According to r2SCAN+rVV10, manganese aluminum boride MAB phase (+1% biaxial strain in the (001) plane) has a density of states within about 0.2 eV of the Fermi level of 0.318 states/eV per atom, a spin polarisation near the Fermi level of 57.16 % and a largest spin moment on one atom of 0.551 μB. In experiments on unstrained Mn2AlB2 (Cmmm), the ordered moment is 0.71 μB (for Mn, 1.6 K, neutron powder diffraction).
At the HISS level, Ti3Nb2AlRu6 (C2/m) shows a density of states within about 0.4 eV of the Fermi level of 0.177 states/eV per atom and an energy of mixing from TiNbRu2 and TiAlRu2 in the P4/mmm structure of -110.3 meV/atom.
At the HSE level, tetragonal Rh<sub>5</sub>Zn (P4/mmm, #123) (+2.4% biaxial strain in the (001) plane) shows a density of states within about 0.2 eV of the Fermi level of 0.854 states/eV per atom, an energy relative to the unstrained cell of 15.22 meV/atom and a mean in-plane stress, positive in tension of 7.041 GPa.
At the r²SCAN level, trigonal Mg<sub>2</sub>Hg<sub>2</sub>Se<sub>3</sub>Te (P3m1, #156) (+1% biaxial strain in the (0001) plane) shows a volume of 30.0 Å³/atom.
According to vdW-DF2, cubic K<sub>2</sub>PtF<sub>6</sub> (potassium hexafluoroplatinate(IV)) (Fm-3m, #225) has a calculated band gap of 2.29 eV.
According to DFT-LDA, delta-Al<sub>3</sub>Ni<sub>2</sub> (P-3m1, #164) (-2% uniaxial strain along [11-20]) has a volume of 12.8 Å³/atom.
According to HSE, rhombohedral Y<sub>2</sub>Sc<sub>2</sub>AlN<sub>5</sub> (R3m, #160) has a volume of 11.9 Å³/atom.
According to PBEsol+D3(BJ), SiC (Cmmm) has a volume of 14.4 Å³/atom. In the lab, SiC (27-layer polytype, R3m) shows a volume of 10.34 Å³/atom (diffraction).
At the HSE level, WSnBaO6 (P312, No. 149) (lattice fixed to that of BaPtWO6) shows a calculated smallest direct gap of 4.266 eV.
At the rVV10 level, Nb2HgCl6 (C2/m) shows a volume of 24.2 Å³/atom.
At the GGA-PBEsol level, tetragonal AsNO (P-4, #81) shows a lowest optical phonon at the zone centre (negative if imaginary) of 60.42 cm⁻¹, a mean lattice thermal conductivity at 300 K of 11.48 W/(m K), a lattice thermal conductivity across the c axis at 300 K of 13.50 W/(m K), a lattice thermal conductivity along the c axis at 300 K of 7.426 W/(m K) and a mean lattice thermal conductivity at 300 K with a single isotope of each element of 11.48 W/(m K).
According to GGA-PBEsol, PdNiSn4 (P4/mmm) (at 6 GPa) has a density of states within about 0.2 eV of the Fermi level of 0.403 states/eV per atom.
According to GGA-PBEsol, cubic tin(II) telluride (+2% uniaxial strain along [110]) has a density of 6.583 g/cm³, a mean distance to the nearest neighbour of 3.135 Å, a shortest distance from Sn to its first shell of neighbours of 3.135 Å, a longest distance from Sn to its first shell of neighbours of 3.149 Å and a mean transverse strain of -0.601 %. Measurements on unstrained SnTe (cubic, Fm-3m) find a density of 6.45 g/cm³.
According to AM05, tetragonal LaSbO<sub>4</sub> (lanthanum orthoantimonate) (I4<sub>1</sub>/a, #88) (remark: doubtful) has a hole mass (harmonic mean over directions) of 3.909 m_e.
According to HSE12, Ag3SbO4 (P-43n) (+2% uniaxial strain along [110]) has a volume of 15.8 Å³/atom.
According to GGA-PBEsol, tetragonal NaVNiAs<sub>2</sub> (I-4m2, #119) has a calculated band gap of 0.00 eV.